LDA run on Pt3TeSSe4 [Cm], at 2 GPa finished: V/N = 19.6 Å³ per atom
EAM (force field) run on Co3Pt3Fe2 [R3m] finished: V/N = 12.7 Å³ per atom
r2SCAN run on TaWCo6 [P4/mmm], +1.6% biaxial strain in the (001) plane, other dimensions held finished: electronic DOS in a window of about ±0.2 eV centered on the Fermi energy = 0.887 states/eV per atom, E_strain = 11.06 meV/atom, average in-plane stress (tensile positive) = 9.540 GPa
PBE run on β-beryllia, +2% biaxial strain parallel to (001), zero out-of-plane strain finished: theoretical bandgap = 6.76 eV [measured: unstrained BeO (wurtzite, P63mc): band gap = 10.5 eV (approximate value)]
r2SCAN run on HfTiO4 [Pc], +1.5% uniaxial strain along [001] finished: direction-averaged hole mass m_h (harmonic mean) = 1.199 m0, E_strain = 2.328 meV/atom, axial stress under uniaxial loading (tensile positive) = 4.908 GPa
r2SCAN+rVV10 run on Cd2AsI [P3m1] (remark: without LO-TO splitting) finished: maximum zone-center phonon frequency (no LO-TO splitting) = 215 1/cm
LDA run on PCl3 [R-3], at 1 GPa (remark: doubtful: it relaxed to a cell whose proportions differ from the given one's by over 8%) finished: direction-averaged hole mass m_h (harmonic mean) = 1.548 m0
HSE06@PBE run on CdZn5S4Se2 [P3m1], +0.8% axial strain in the [1-100] direction finished: theoretical minimum direct energy gap = 2.244 eV
MACE-MPA-0 (machine-learned potential) run on cubic STO [Pm-3m] finished: energy difference ΔE with respect to the P4mm phase = 1.30 meV/atom
vdW-DF2 run on NbSnO4 [Cmmm] finished: electronic DOS in a window of about ±0.2 eV centered on the Fermi energy = 0.298 states/eV per atom
PBE0 run on w-indium(III) nitride, biaxial ε_∥ = +1%, (0001) plane finished: theoretical minimum direct energy gap = 1.383 eV [measured: unstrained InN (P63mc): band gap = 0.7 eV (300 K, direct)]
SCAN run on VNbO4 [Cmmm] finished: electronic DOS in a window of about ±0.2 eV centered on the Fermi energy = 0.383 states/eV per atom, spin polarization P close to the Fermi level = 81.29 %, largest single-site spin moment (m_max) = 1.640 μ_B
PET-OMAD-S (machine-learned potential) run on Cd6S3Se2Te [P31m], +3% uniaxial strain along [1-100] finished: V/N = 27.5 Å³ per atom
PBE run on Ge2ZrNbO6 [Pmm2] finished: electronic DOS in a window of about ±0.2 eV centered on the Fermi energy = 0.220 states/eV per atom
HSE06@PBE run on α-aluminum oxide [R-3c] finished: theoretical bandgap = 7.69 eV [measured: band gap = 8.8 eV (α, direct)]
EAM (force field) run on Ag2CuAl2 [Immm], biaxial ε_∥ = -1%, (001) plane (remark: doubtful: it relaxed to a cell whose proportions differ from the given one's by over 8%) finished: V/N = 15.8 Å³ per atom
rev-vdW-DF2 run on Zn2SbBr [P3m1], +1% uniaxial strain along [1-100] finished: electronic DOS in a window of about ±0.2 eV centered on the Fermi energy = 0.154 states/eV per atom, average v_F = 3.674 10⁵ m/s
PBEsol run on CoNiO3 [R-3] finished: unit-cell edge length a = 4.782 Å, lattice parameter c = 13.00 Å, D_calc = 6.409 g/cm³, average nearest-neighbor distance = 1.872 Å, shortest center-to-vertex distance in the O coordination polyhedron = 1.863 Å, longest O–X distance (X = first-shell neighbor) = 1.989 Å
PBEsol run on Sr3Zr3Co2Ni2 [Cm], biaxial ε_∥ = +1%, (100) plane finished: longest Sr–X distance (X = first-shell neighbor) = 3.262 Å, relative change in the (100) interplanar spacing = -0.639 %
r2SCAN run on NiZnO2 [P-4m2] (remark: not the ground state) finished: net magnetic moment μ = 0.00 Bohr magnetons per atom
r2SCAN run on SnS (tin(II) sulfide), two-dimensional structure, both in-plane lattice constants changed by +0.75% (remark: doubtful: it relaxed to a cell whose proportions differ from the given one's by over 8%) finished: direction-averaged hole mass m_h (harmonic mean) = 0.921 m0, E_strain = 0.220 meV/atom, average in-plane stress σ_2D (+ tensile, − compressive) = 0.318 N/m
PBE run on rock-salt lanthanum antimonide [Fm-3m], biaxial ε_∥ = +1%, (001) plane finished: lowest zone-centre optic mode frequency (negative when imaginary) = 108.9 1/cm
BLYP run on tetragonal perovskite SZO, +0.8% axial strain in the [001] direction (remark: doubtful) finished: direction-averaged hole mass m_h (harmonic mean) = 2.442 m0
PBE run on LiAsF6 (lithium hexafluoroarsenate) [R-3], biaxial ε_∥ = +3%, (10-10) plane finished: lattice parameter c = 13.68 Å, D_calc = 3.023 g/cm³, average nearest-neighbor distance = 1.810 Å, shortest center-to-vertex distance in the F coordination polyhedron = 1.773 Å, longest F–X distance (X = first-shell neighbor) = 1.776 Å, relative change in the (10-10) interplanar spacing = -1.051 % [measured: unstrained LiAsF6 (R-3): a = 5.016, c = 13.028 Å (powder XRD)]